## orthorhombic As2Cs2Si (space group Ibam)
r2SCAN+rVV10 results
average volume per atom: 35 Å^3/atom
expt.: volume = 35.06 Å³/atom (diffraction)

## rhombohedral lithium chromium vanadium oxide Li2CrVO4 (space group R-3m)
r2SCAN+U results
average volume per atom: 9 Å^3/atom

## tetragonal BeMg3Po4 (space group I-42m)
HSEsol results
enthalpy of formation: -0.6 eV per atom

## hexagonal NiSn intermetallic (space group P63/mmc)
r2SCAN results
shear modulus μ: 54 GPa
Young's modulus: 143 GPa

## orthorhombic potassium copper titanium selenide KCuTiSe3 (space group Cmc21)
r2SCAN results
ρ: 4.53 g/cm^3
energy relative to the most stable decomposition products: -36 meV per atom
cohesive energy (E_coh): 3.98 eV per atom

## Cr2GaC (space group P63/mmc)
r2SCAN results
bulk elastic modulus: 143 GPa
expt.: bulk modulus = 188 GPa (MAX phase)

## cubic Fe2TiAl intermetallic (space group Fm-3m)
PBE results
ρ: 6.26 g/cm^3
energy relative to the most stable decomposition products: -80 meV per atom
cohesive energy (E_coh): 5.09 eV per atom
D(E_F): 0.89 per eV per atom

## orthorhombic CoCl2·2H2O (space group Immm)
r2SCAN results
ρ: 2.66 g/cm^3
energy relative to the most stable decomposition products: 34 meV per atom
cohesive energy (E_coh): 3.50 eV per atom
expt.: CoCl2(H2O)2 (C2/m): density = 2.477 g/cm³ (298 K, specific gravity 25/25 C)

## rutile F2Mg
r2SCAN results
calculated E_g^dir: 8.07 eV
expt.: band gap = 12.2 eV

## Mn3FeSnSb3 (space group C2/c)
r2SCAN results
enthalpy of formation: -0.1 eV per atom

## triclinic barium lanthanum rhenium oxide Ba2LaReO6 (space group P-1)
r2SCAN results
magnetization M: 0.0 μB per atom

## triclinic Cl3I3O7S2 (space group P1)
HSE06 results
calculated E_g^dir: 3.07 eV

## FeO4V-II
PBE+U results
enthalpy of formation: -2.1 eV per atom
expt.: FeO4V (P-1): formation enthalpy = -277.72 kcal/mol (298 K)

## orthorhombic rubidium copper vanadium sulfide RbCu2VS4 (space group Ama2)
r2SCAN with spin-orbit coupling results
r2SCAN spin splitting at the valence band maximum: 1 meV
Rashba spin-orbit coupling strength at the top of the valence band in r2SCAN: 0.07 eV Å
fraction of the valence-band-edge spin texture along a single axis (r2SCAN): 96 %
r2SCAN overall share of valence-band-edge spins along a single axis: 57 %
CBM spin splitting (r2SCAN): 6 meV

## orthorhombic ordered Sc0.5In0.5N (space group Pna21)
r2SCAN results
ρ: 5.22 g/cm^3
energy relative to the most stable decomposition products: 150 meV per atom
cohesive energy (E_coh): 4.99 eV per atom

## W
PBE results
shear modulus μ: 150 GPa
Young's modulus: 387 GPa
expt.: shear modulus = 151.4 GPa (single crystal, 298 K, same in all directions), Young's modulus = 390 GPa (fibre, tensile)

## monoclinic cesium rubidium copper phosphide CsRb3Cu2P2 (space group Pm)
r2SCAN results
ρ: 3.97 g/cm^3
cohesive energy (E_coh): 2.58 eV per atom

## rhombohedral cesium barium strontium iodide Cs2BaSrI6 (space group R3)
r2SCAN+rVV10 results
ρ: 3.95 g/cm^3
energy relative to the most stable decomposition products: 60 meV per atom
cohesive energy (E_coh): 3.34 eV per atom

## tetragonal MnO4S (space group I41/a)
r2SCAN+U results
magnetization M: 0.0 μB per atom

## rhombohedral scandium niobium nitride ScNbN2 (space group R3m)
r2SCAN results
enthalpy of formation: -1.8 eV per atom

## orthorhombic Bi3F6N (space group Pbcm), compare: mixture
PBEsol against the same mixture results
PBEsol energy relative to the mixture of competing phases: 103 meV per atom

## Sc2In3Pb3 (space group Pmmm)
r2SCAN results
average volume per atom: 25 Å^3/atom

## orthorhombic NO2Tl (space group Cmc21)
r2SCAN results
volumetric elastic modulus: 15 GPa
shear modulus μ: 8 GPa
Young's modulus: 20 GPa

## HgSi2O5 (space group C2)
r2SCANh results
calculated E_g^dir: 5.15 eV
ρ: 4.40 g/cm^3
energy relative to the most stable decomposition products: 40 meV per atom